| compound | space group | case | method | volume per atom [Å3/atom] | experiment |
|---|---|---|---|---|---|
| V7Ru intermetallic | Im-3m, No. 229 | - | r2SCAN meta-GGA | 13 | - |
| Cu2CdSnTe4 | I-42m | - | N12 | 30 | - |
| Zr2O (zirconium oxide) | P-3m1, No. 164 | - | r2SCAN+rVV10 | 16 | - |
| V2Pd3Pt3 intermetallic | Fmmm, No. 69 | - | HSE06 hybrid DFT | 15 | - |
| GaAl5As6 | Pmm2 | - | DFT (PBEsol) | 23 | - |
| LuPd3Au | P1 | P1 order with 44% unlike pairs | r2SCAN meta-GGA | 17 | - |
| HfW2 intermetallic | P6_3/mmc, No. 194 | - | SevenNet-0 (machine-learned potential) | 19 | HfW2 (Fd-3m): volume = 18.16 Å³/atom (diffraction) |
| BaAgCl6 (barium silver chloride) | R-3m, No. 166 | - | DFT (PBEsol) | 25 | - |
| Al1 Ga6 P1 Sb6 | Imm2, No. 44 | -3% biaxial strain parallel to (001) | DFT (PBEsol) | 26 | - |
| Cd1 Hg1 S1 Se1 | Pmm2, No. 25 | - | Stillinger-Weber (force field) | 26 | - |
| MgIn2Se4 (magnesium indium selenide) | P-42m, No. 111 | - | rev-vdW-DF2 | 28 | - |
| Na2CaGe (sodium calcium germanide) | Fm-3m, No. 225 | - | vdW-DF-C09 | 24 | - |
| Hg1 Se3 Te3 Zn5 | P3m1, No. 156 | - | DFT (PBEsol) | 26 | - |
| NaFeH3 (sodium iron hydride) | P6_3/mmc, No. 194 | parallel magnetic moments | DFT (PBEsol) | 10 | - |
| B3 Ba1 Ca3 Li1 N6 | R-3m, No. 166 | - | HSE06 hybrid DFT | 14 | - |
| La4SnPbO10 (lanthanum tin lead oxide) | P2/m, No. 10 | +1.5% uniaxial deformation along [010] | r2SCAN+rVV10 | 14 | - |